Simulation summary

## KPdCrF$_6$ (R$\bar{3}$m), transition: Néel
LDA force theorem, Monte Carlo results
Néel temperature from the magnetic force theorem: 293 K

## LiPtH2 (P4/mmm)
r2SCAN meta-GGA results
net magnetic moment μ: 0.00 μB per atom

## LiZnN (Pnma)
HSE06 hybrid DFT results
net magnetic moment μ: 0.00 μB per atom

## GdTi2B6 (P6/mmm)
r2SCAN meta-GGA results
enthalpy of formation: -0.90 eV atom⁻¹

## Na$_3$GdCl$_6$ (P2$_1$/c)
r2SCAN+rVV10 results
volume per atom: 24.6 Å³/atom

## rhombohedral CrCl$_3$
HSE06 hybrid DFT results
E$_g$ (HSE06): 3.94 eV
observed: optical gap = 1.76 eV (single crystal, low-temperature absorbance)

## ScPdAs (P$\bar{6}$2m)
r2SCAN meta-GGA results
elastic shear modulus: 55.5 GPa
Young modulus: 146 GPa

## corundum-type Cr$_2$O$_3$
r2SCAN meta-GGA results
transport spin polarization for the optimal current direction: 0.0 %
largest altermagnetic splitting between spin-up and spin-down bands: 0.00 eV
mean altermagnetic spin-splitting energy ⟨ΔE⟩: 0.000 eV
energy of the lowest non-altermagnetic order relative to the lowest altermagnetic order: -63.2 meV per magnetic atom

## BeP$_2$O$_6$ (P6$_2$22)
r2SCAN meta-GGA results
net magnetic moment μ: 0.00 μB per atom

## RbMnCrS$_2$ (Cccm)
r2SCAN meta-GGA results
theoretical min. direct gap: 1.09 eV

## CsKSe (F-43m)
r2SCAN+rVV10 results
density: 3.19 g/cm^3
E$_{compound}$ − E$_{competing}$ phases: 88 meV per atom
E$_{coh}$ per atom: 2.72 eV atom⁻¹

## GdThSbO$_2$ (Cmce)
r2SCAN meta-GGA results
volume per atom: 20.1 Å³/atom

## TlBa$_2$O$_3$Br (P6$_3$/mmc)
HSE06 hybrid DFT results
theoretical band gap: 2.65 eV

## Cd$_3$Mn$_2$O$_5$ (C2/m), start: HSE06
spin-polarised G0W0 from HSE06 (with PBE+U's spin-orbit coupling added) results
HSE06+G0W0 band gap with spin-orbit coupling: 1.46 eV
conduction band edge spin splitting (HSE06+G0W0 with SOC): 0.00 eV
offset of the lowest unoccupied d level above the conduction band edge from HSE06-based G₀W₀ including spin-orbit coupling: 4.65 eV

## LiScCl$_3$ (C2/c)
r2SCAN meta-GGA results
theoretical min. direct gap: 0.91 eV

## scheelite YNbO$_4$
r2SCAN meta-GGA results
density: 5.50 g/cm^3
E$_{compound}$ − E$_{competing}$ phases: -110 meV per atom
E$_{coh}$ per atom: 7.11 eV atom⁻¹
observed: density = 5.7 g/cm³ (fergusonite, tetragonal, natural mineral)

## NaOCN (R3m)
HSE06 hybrid DFT results
theoretical min. direct gap: 6.17 eV

## Ir$_2$P$_3$H$_9$ (R32)
r2SCAN meta-GGA results
volume per atom: 11.3 Å³/atom

## Li$_8$HfO$_6$ (R$\bar{3}$)
r2SCAN meta-GGA results
enthalpy of formation: -2.40 eV atom⁻¹

## Li3Zn2SbO6 (C2/m)
r2SCAN meta-GGA results
volume per atom: 9.6 Å³/atom

## Na$_2$PtP (P6$_3$/mmc)
r2SCAN meta-GGA results
density: 6.03 g/cm^3
E$_{coh}$ per atom: 3.33 eV atom⁻¹
DOS(E$_F$): 0.35 per eV per atom

## ScNiSi (Pnma)
r2SCAN meta-GGA results
enthalpy of formation: -0.91 eV atom⁻¹

## WMoF6 (P21/c)
r2SCAN meta-GGA results
net magnetic moment μ: 0.00 μB per atom

## LiAgF$_4$ (I4/mcm)
r2SCAN+rVV10 results
enthalpy of formation: -1.88 eV atom⁻¹

## V$_3$Mo$_2$B$_6$ (Cmmm)
r2SCAN meta-GGA results
enthalpy of formation: -0.73 eV atom⁻¹

## AgSbP$_2$S$_6$ (P$\bar{3}$1c)
r2SCAN+rVV10 results
density: 3.58 g/cm^3
E$_{compound}$ − E$_{competing}$ phases: -3 meV per atom
E$_{coh}$ per atom: 3.44 eV atom⁻¹

## LaGdF6 (P-6m2)
HSE06 hybrid DFT results
theoretical band gap: 8.82 eV

## CsNi$_3$PbSn$_4$ (P3m1)
r2SCAN meta-GGA results
net magnetic moment μ: 0.00 μB per atom

## NaLa$_2$(CO$_3$)$_3$F (P$\bar{6}$m2)
r2SCAN meta-GGA results
r2SCAN electronic dielectric constant: 2.98

## RbKBr$_2$F$_4$ (P4/mmm)
r2SCAN meta-GGA results
density: 3.34 g/cm^3
E$_{compound}$ − E$_{competing}$ phases: 50 meV per atom
E$_{coh}$ per atom: 2.79 eV atom⁻¹

## Li15Mg2Ge2 (R-3m)
DFT (PBE) results
density: 1.48 g/cm^3
E$_{compound}$ − E$_{competing}$ phases: 21 meV per atom
E$_{coh}$ per atom: 1.98 eV atom⁻¹
DOS(E$_F$): 0.39 per eV per atom

## LiAsF$_4$ (C2)
r2SCAN meta-GGA results
net magnetic moment μ: 0.00 μB per atom